DFT results

With r2SCAN+rVV10, we obtain for SbOSe (C2, No. 5) a V/N of 21 Å³ per atom.
Calculations on CaYSi4 (Immm, No. 71) with r2SCAN meta-GGA yield a V/N of 20 Å³ per atom.
Calculations on Pd2Ag6Au3 (P-1, No. 2) with r2SCAN meta-GGA yield a V/N of 17 Å³ per atom.
Calculations on Zr2Rh2BiAs (Pm, No. 6) with r2SCAN meta-GGA yield a V/N of 20 Å³ per atom.
With r2SCAN+rVV10, we obtain for Ca3IBr5 (Cmmm, No. 65) a V/N of 34 Å³ per atom.
When Cs3Fe2Br9 (P63/mmc) is measured, the volume is 32.70 Å³/atom (299 K, diffraction). Calculations on Cs3Fe2Br9 (P63/mmc, No. 194) with r2SCAN+U+rVV10 yield a V/N of 33 Å³ per atom.
With r2SCAN meta-GGA, we obtain for YAg2Zn5 (Immm) a V/N of 18 Å³ per atom.
Calculations on NbRhCuGa (F-43m, No. 216) with r2SCAN meta-GGA yield a V/N of 14 Å³ per atom.